DFT results

Task: estimate the MACE-MPA-0 (machine-learned potential) result for Hf₂AlN MAX phase.
Answer: volume 15.7 Å3/atom

Q: What does PBEsol give for ferroelectric LiTaO3 in R3c (remark: without LO-TO splitting)?
A: The highest phonon wavenumber at q = 0 (without LO–TO splitting) is 903 cm-1.

Task: estimate the TPSSh result for CsGeSbI6 in P312.
Answer: theoretical bandgap 3.02 eV

Q: What does PBEsol give for MoRu₂Ni in P-6m2 (at 6 GPa)?
A: The intrinsic resistivity at 300 K is 22.2 μΩ cm.

Q: What does PET-OMat-S (machine-learned potential) give for TiPd₃ in I4/mmm?
A: The volume is 15.2 Å3/atom.
Experiment gives TiPd3 (Pm-3m) a volume of 13.94 Å³/atom (diffraction).

Q: What does r2SCAN give for AuCuHgGeS₄ in I-4 (same cell size and shape as AuCuHgSiS₄)?
A: The ⟨dNN⟩ is 2.308 Å and the average Ge-site bond length (4 nearest neighbors) is 2.236 Å.

Task: estimate the LDA result for Zr₃S₄Te₂ in P3m1.
Answer: N(E) within ~0.2 eV of EF 0.285 states/eV per atom

Task: estimate the PBEsol result for L12 ZrPt3 in Pm-3m (-1.5% biaxial strain in the (001) plane).
Answer: volume 15.7 Å3/atom
In the lab, unstrained ZrPt3 (Pm-3m) shows a volume of 15.88 Å³/atom (diffraction).

Task: estimate the AM05 result for Ti₂SiC in P4/mmm (+0.5% axial strain in the [100] direction).
Answer: N(E) within ~0.2 eV of EF 0.221 states/eV per atom and average band velocity magnitude at EF 3.277 10⁵ m/s

Task: estimate the LDA result for InSb₃STe₅ in Pm (remark: doubtful: the gap is so narrow that the bands may be crossed or inverted).
Answer: theoretical minimum direct band gap 0.412 eV

Task: estimate the PET-OMat-S (machine-learned potential) result for Y₂ScZn in P4mm (remark: without LO-TO splitting).
Answer: highest phonon wavenumber at q = 0 (without LO–TO splitting) 172 cm-1

Task: estimate the r2SCAN result for Mg₂KInS₄ in I-42m (same cell size and shape as Mg₂AgInS₄).
Answer: ⟨dNN⟩ 2.443 Å and average K-site bond length (4 nearest neighbors) 2.809 Å

Task: estimate the r2SCAN+D3(BJ) result for BaSrScSbO₆ in F-43m (remark: doubtful: the cell and its end members may not have kept one structure).
Answer: E_mix (ref. Ba₂ScSbO₆ and Sr₂ScSbO₆, both Fm-3m) 5.366 meV atom⁻¹

Q: What does HSE06 give for Sr₃AsSb in Pmmn?
A: The volume is 35.7 Å3/atom.

Task: estimate the r2SCAN result for LaYMo₂N₆ in Pm (+1.2% axial strain in the [001] direction).
Answer: lattice parameter a 5.667 Å, lattice parameter b 3.758 Å, lattice constant c 8.044 Å, D_calc 5.162 g cm⁻³, ⟨dNN⟩ 1.962 Å and shortest bond length from Y to its first coordination sphere 2.356 Å

Task: estimate the SCAN result for LiIrS₂ in R-3m.
Answer: theoretical minimum direct band gap 1.529 eV

Q: What does BLYP give for akimotoite (MgSiO₃) in R-3 (uniaxial [1-100] strain of +1.5%, laterally clamped)?
A: The theoretical bandgap is 6.20 eV.
As measured, unstrained MgSiO3 (enstatite, Pbca) has a band gap of 8.8 eV (300 K, normal-incidence specular reflectance).

Q: What does r2SCAN+D3(BJ) give for Mg₂CdO₃ in Immm?
A: The average ε∞ is 3.762 and the long-wavelength index of refraction (isotropic average) is 1.940.

Q: What does PET-OMat-S (machine-learned potential) give for Ti₂FeB₆ in R-3m?
A: The elastic constant C44 is 167.3 GPa, the VRH Poisson's ratio is 0.191, the polycrystalline P-wave velocity is 10.07 km s⁻¹, the S-wave velocity of the polycrystalline material is 6.224 km s⁻¹ and the Debye characteristic temperature from elastic data is 1009 K.

Task: estimate the PET-OMat-S (machine-learned potential) result for Sc₄Bi₃SbSe₄ in I4mm.
Answer: formation enthalpy -1.02 eV per atom

Q: What does r2SCAN+D3(BJ) give for MgIn₂SnO₆ in P-3m1 (remark: doubtful)?
A: The direction-averaged hole mass mh (harmonic mean) is 0.904 mₑ.

Q: What does PET-MAD-S 1.6 (machine-learned potential) give for Si6C4SnGe in Cm?
A: The compression modulus is 117 GPa.

Task: estimate the vdW-DF-cx result for Rh₃Sb in I4/mmm.
Answer: formation enthalpy -0.19 eV per atom

Task: estimate the PBEsol result for Sr₂PdSe in R-3m.
Answer: direction-averaged hole mass mh (harmonic mean) 0.218 mₑ, G_VRH 22.02 GPa, Young's modulus (Voigt–Reuss–Hill average) 56.13 GPa, elastic constant C11 68.16 GPa and elastic constant C12 23.04 GPa

Q: What does EAM (force field) give for Ti₆PdPt in Pm-3 ((110) in-plane biaxial strain of +2.25%, no out-of-plane cell relaxation)?
A: The lowest q = 0 optical phonon frequency ν_opt (minus sign if imaginary) is 65.99 cm-1.

Task: estimate the PBEsol result for Ta4AsP3 in Cm.
Answer: highest phonon frequency at q = 0 for the cell used in the calculation 411.8 cm-1

Q: What does r2SCAN give for rhombohedral KNbO₃ (shear strain of +1.5% between the [11-20] and [1-100] directions)?
A: The εs is 34.7.
Experiment gives unstrained KNbO3 (Amm2) a static permittivity of 1000 (single crystal, component paired with r42).

Q: What does PBEsol give for In₄Al₂PSb₅ in P3m1 ((0001)-plane biaxial strain: +1.5%)?
A: The lowest q = 0 optical phonon frequency ν_opt (minus sign if imaginary) is 23.83 cm-1.

Q: What does HSE06 give for InGeSb₂ in R-3m?
A: The theoretical bandgap is 0.00 eV.

Task: estimate the r2SCAN result for MoVC in Cmmm.
Answer: formation enthalpy -0.30 eV per atom

Task: estimate the r2SCAN result for Fe₃Co₄Ge in P4/mmm (at 8 GPa).
Answer: lattice parameter a 3.978 Å, lattice constant c 5.632 Å, D_calc 8.865 g cm⁻³ and ⟨dNN⟩ 2.431 Å

Task: estimate the r2SCAN result for Sn₂Ge₇Si in P1.
Answer: direction-averaged hole mass mh (harmonic mean) 0.044 mₑ, highest phonon frequency at q = 0 for the cell used in the calculation 374.6 cm-1 and E_mix (ref. Ge₉Si and Sn₉Si, both I-4) 23.86 meV atom⁻¹